Calculated properties

According to r²SCAN, tetragonal Ta-Ir-Co compound TaIrCo₂ (P4/mmm) (remark: without LO-TO splitting) has a top optical phonon of 246 cm-1.
At the PET-OMAD-S (machine-learned potential) level, hexagonal rubidium cadmium hafnium selenide (Rb₂CdHfSe₄) (P-6m2) (remark: without LO-TO splitting) shows a top optical phonon of 241 cm-1.
At the SevenNet-0 (machine-learned potential) level, Zn3S2Te (I-4m2) (remark: without LO-TO splitting) shows a top optical phonon of 271 cm-1.
According to SevenNet-0 (machine-learned potential), trigonal NbSiC₂ (P3m1) (remark: without LO-TO splitting) has a top optical phonon of 800 cm-1.
As measured, unstrained AlSb (F-43m) has a highest zone-centre phonon of 319 cm⁻¹ (infrared reststrahlen reflectivity). According to GGA-PBE, zinc blende aluminum antimonide (-3% strain applied along the [111] axis) (remark: without LO-TO splitting) has a top optical phonon of 315 cm-1.
At the PBEsol+D3 level, trigonal ordered In₀.₅Ga₀.₅N (P3m1) (remark: without LO-TO splitting) shows a top optical phonon of 666 cm-1.
At the PET-OMat-S (machine-learned potential) level, FeIr3 (Pm-3m) (remark: not the ground state; without LO-TO splitting) shows a top optical phonon of 165 cm-1.
Experiment gives unstrained Te (crystalline tellurium, P3121) a highest zone-centre phonon of 142 cm⁻¹ (Raman scattering). According to r2SCAN+D4, trigonal tellurium (P3₁21) (+2% biaxial (0001) strain at constant perpendicular cell length) (remark: without LO-TO splitting) has a top optical phonon of 141 cm-1.
According to PET-OMat-S (machine-learned potential), Sc3Al2InN6 (P31m) (remark: without LO-TO splitting) has a top optical phonon of 647 cm-1.
Experimentally, unstrained GeTe (rhombohedral, R3m) has a highest zone-centre phonon of 140 cm⁻¹ (A1 mode, Raman). According to PET-MAD-S 1.6 (machine-learned potential), alpha-germanium monotelluride (R3m) (-1.2% strain applied along the [0001] axis) (remark: without LO-TO splitting) has a top optical phonon of 144 cm-1.
At the r²SCAN level, Ti₂CSn MAX phase (remark: without LO-TO splitting) shows a top optical phonon of 609 cm-1.
At the PET-OMat-S+D3(BJ) (machine-learned potential) level, rhombohedral scandium yttrium aluminum nitride (Sc₄YAl₂N₇) (R3m) (remark: without LO-TO splitting) shows a top optical phonon of 683 cm-1.